Calculated properties

[GFN1-xTB (tight binding)] SnCSi6 (R3m): modulus of rigidity (Hill average) = 31.32 GPa, E_VRH = 84.87 GPa, C11 = 142.8 GPa, C12 = 67.62 GPa, C13 = 74.91 GPa, C33 = 160.2 GPa
[PBE+U] CoZnIrO4 (P4122): net spin moment = 0.29 μB/atom
[DFT (PBE)] CrNiAg4 (P6222): net spin moment = 0.67 μB/atom
[PET-OMat-S+D3(BJ) (machine-learned potential)] chalcopyrite CuInSe2 (I-42d): average volume per atom = 24.3 A^3/atom [measured: volume = 24.24 Å³/atom (diffraction)]
[r2SCAN+rVV10] Ga2BiBr (P-6m2) (remark: doubtful: it includes the strain energy of another functional's geometry): formation energy = -0.16 eV atom⁻¹
[DFT (PBEsol)] carbon dioxide (Ima2), -1% biaxial strain in the (010) plane: average volume per atom = 9.2 A^3/atom [measured: unstrained CO2 (Pa-3): volume = 14.82 Å³/atom (150 K, diffraction)]
[rev-vdW-DF2] PbSiCSn (R3m), on the lattice of GeSiCSn: density of states within about 0.2 eV of the Fermi energy = 0.326 states/eV per atom
[rev-vdW-DF2] nickel phosphorus trisulfide (C2/m), +1% biaxial strain in the (001) plane, other dimensions held: harmonic mean of the directional hole effective masses = 0.791 mₑ, maximum local spin moment = 1.050 Bohr magnetons, E_strain = 1.826 meV per atom, average of the two in-plane principal stresses (tension taken as positive) = 1.770 GPa [measured: unstrained NiPS3 (C2/m): ordered moment = 1.05 μB (for Ni, by neutron diffraction)]
[rVV10] WSeTe (P63mc): formation energy = -0.19 eV atom⁻¹
[DFT (PBE)] Pb2SnTiO6 (P4mm), +2.4% uniaxial strain along [110]: harmonic mean of the directional hole effective masses = 0.628 mₑ, E_strain = 3.462 meV per atom, uniaxial stress σ (positive in tension) = 3.415 GPa
[DFT (PBE)] VMnB (Fmmm): density of states within about 0.2 eV of the Fermi energy = 0.913 states/eV per atom, spin polarization P close to the Fermi level = -0.48 %, maximum local spin moment = 0.470 Bohr magnetons
[DFT-LDA] 24R-silicon carbide: harmonic mean of the directional hole effective masses = 0.642 mₑ [measured: SiC (phase not stated): hole mass = 1 m_e]
[rigid-ion Morse (force field)] Li4SiGeO6 (Cm), +2.4% uniaxial strain along [001]: average volume per atom = 10.7 A^3/atom
[DFT (PBE)] La3FeAl2O9 (P-3m1), +1.8% shear strain between [1-100] and [11-20] (remark: doubtful): net spin moment = 0.33 μB/atom
[PET-OMat-S (machine-learned potential)] Cd5Al3 (F222): average volume per atom = 20.6 A^3/atom
[hybrid DFT (HSE06)] K2TaNbO6 (P4/mmm), -2.4% uniaxial strain along [001]: calculated energy gap = 2.82 eV [measured: unstrained KTa0.5Nb0.5O3 (alloy): band gap = 3.6 eV]
[DFT (PBE)] Ga2AlNAs2 (P3m1): density of states within about 0.2 eV of the Fermi energy = 0.105 states/eV per atom
[SCAN] zirconium germanate (Cmmm): average volume per atom = 11.1 A^3/atom [measured: ZrGeO4 (I41/a): volume = 10.41 Å³/atom (diffraction)]
[hybrid DFT (HSE06)] CrVSe4 (Imma), at 2 GPa (remark: doubtful: the run may have ended in a false, metastable or unconverged electronic or spin state): calculated energy gap = 0.00 eV
[DFT-LDA] VNbCSi (R3m): density of states within about 0.2 eV of the Fermi energy = 0.913 states/eV per atom, average Fermi velocity = 3.447 10⁵ m/s
[DFT (PBEsol)] RbK5I6 (C2/m): formation energy = -1.64 eV atom⁻¹
[r2SCAN+rVV10] VWTe4, sheet: density of states within about 0.2 eV of the Fermi energy = 0.286 states/eV per atom, spin polarization P close to the Fermi level = -7.82 %, maximum local spin moment = 1.037 Bohr magnetons
[MACE-MPA-0 (machine-learned potential)] PbCd2S2Se (P3m1) (remark: without LO-TO splitting): highest optical phonon frequency at Γ = 229 cm⁻¹
[DFT (r2SCAN)] FeSi (Fm-3m) (remark: not the ground state): net spin moment = 1.00 μB/atom [measured: FeSi (phase not stated): saturation moment per atom = 0.1 μB (5 K, disordered alloy, per Fe atom, magnetisation measurements)]